HSE predicts that LiYS2 (lithium yttrium sulfide) [P4/mmm, tetragonal] has a calculated smallest valence-to-conduction band separation at the same k-point of 1.35 eV, a mass density of 3.30 g/cm³ and a decomposition energy ΔE_d (compound minus competing phases) of 80 meV/atom.

r2SCANh predicts that La2TiH2O4 [Fmm2] has a calculated smallest valence-to-conduction band separation at the same k-point of 2.95 eV and a mass density of 5.77 g/cm³.

HSE06+D3 gives Sn2IF3 [Pmmn] a calculated smallest valence-to-conduction band separation at the same k-point of 3.38 eV, a mass density of 5.23 g/cm³ and a decomposition energy ΔE_d (compound minus competing phases) of 32 meV/atom.

r2SCANh predicts that CdS2O7 [P1, triclinic] has a calculated smallest valence-to-conduction band separation at the same k-point of 6.27 eV, a mass density of 3.40 g/cm³ and a decomposition energy ΔE_d (compound minus competing phases) of 23 meV/atom.

HSEsol gives Cs2KI3 (cesium potassium iodide) [C2/m, monoclinic] a calculated smallest valence-to-conduction band separation at the same k-point of 4.81 eV, a calculated band gap including spin-orbit coupling of 4.47 eV, a mass density of 3.67 g/cm³ and a decomposition energy ΔE_d (compound minus competing phases) of 9 meV/atom.

r²SCAN predicts that Sr2BN2F [Pnma, orthorhombic] has a calculated smallest valence-to-conduction band separation at the same k-point of 3.05 eV.

In experiments on HgSO4 (Pmn21), the band gap is 4.13 eV (298 K, UV-Vis-NIR transmittance) and the density is 6.47 g/cm³ (rhombic, 293 K). HSE predicts that HgSO4 [Pmn2_1, orthorhombic] has a calculated smallest valence-to-conduction band separation at the same k-point of 3.71 eV, a calculated band gap including spin-orbit coupling of 3.18 eV, a mass density of 6.24 g/cm³ and a decomposition energy ΔE_d (compound minus competing phases) of -45 meV/atom.

In the lab, GaP (P63mc) shows a band gap of 2.19 eV (nanostructure, film, 10 K, photoluminescence excitation). In the lab, GaP (cubic, F-43m) shows a density of 4.1 g/cm³ (293 K). HSE predicts that wurtzite GaP has a calculated smallest valence-to-conduction band separation at the same k-point of 2.13 eV, a mass density of 4.09 g/cm³ and a decomposition energy ΔE_d (compound minus competing phases) of 10 meV/atom.

HSEsol gives BaCu2ThTe4 (barium copper thorium telluride) [C2/m, monoclinic] a calculated smallest valence-to-conduction band separation at the same k-point of 1.62 eV, a mass density of 6.34 g/cm³ and a decomposition energy ΔE_d (compound minus competing phases) of 46 meV/atom.

HSE predicts that Be4Cr3O13 (beryllium chromium oxide) [P-4, tetragonal] has a calculated smallest valence-to-conduction band separation at the same k-point of 4.29 eV.

HSE predicts that cubic Cs2AgBiI6 has a calculated smallest valence-to-conduction band separation at the same k-point of 2.39 eV.

HSE gives PbZnOF2 [Cmcm] a calculated smallest valence-to-conduction band separation at the same k-point of 4.03 eV.

HSE gives Zn2SnSeS3 [Cm, monoclinic] a calculated smallest valence-to-conduction band separation at the same k-point of 2.00 eV and a mass density of 4.30 g/cm³.

HSE predicts that AgAuBr3Cl [Cc, monoclinic] has a calculated smallest valence-to-conduction band separation at the same k-point of 1.78 eV.

HSE predicts that Tl2Sn(BO3)2 [R-3m, rhombohedral] has a calculated smallest valence-to-conduction band separation at the same k-point of 4.50 eV, a mass density of 6.23 g/cm³ and a decomposition energy ΔE_d (compound minus competing phases) of 50 meV/atom.

HSE predicts that LiAgO2 (lithium silver oxide) [Imm2, orthorhombic] has a calculated smallest valence-to-conduction band separation at the same k-point of 2.31 eV.